Q: What does DFT-r2SCAN give for Bi3 Cs5 Sr2 in I4/mmm?
A: The ΔHf is -0.7 eV atom⁻¹.

Task: estimate the DFT-PBE result for B8 FeO in P63/mmc (+1.5% uniaxial strain along [11-20]).
Answer: near-Fermi-level density of states (DOS, window half-width ≈ 0.2 eV) 0.818 states/eV per atom, average Fermi velocity 1.846 10⁵ m/s, largest local magnetic moment (spin contribution) 3.195 μB, strain energy 0.802 meV/atom and σ (uniaxial, tension positive) 1.694 GPa
As measured, FeO (Fm-3m) has an ordered moment of 4.03 μB (for Fe, for the composition Fe₀.₉₉O, at 8 K, by neutron diffraction, on a powder).

Q: What does DFT-r2SCAN give for RuNi in R-3m?
A: The computed energy band gap is 0.0 eV.

Q: What does DFT-PBE give for a nanosheet of Ga1 In1 Se3 (uniaxial ΔL/L0 = +1% along the in-plane direction orthogonal to a shortest lattice vector) (remark: doubtful)?
A: The E_vac − E_CBM is 5.8 eV.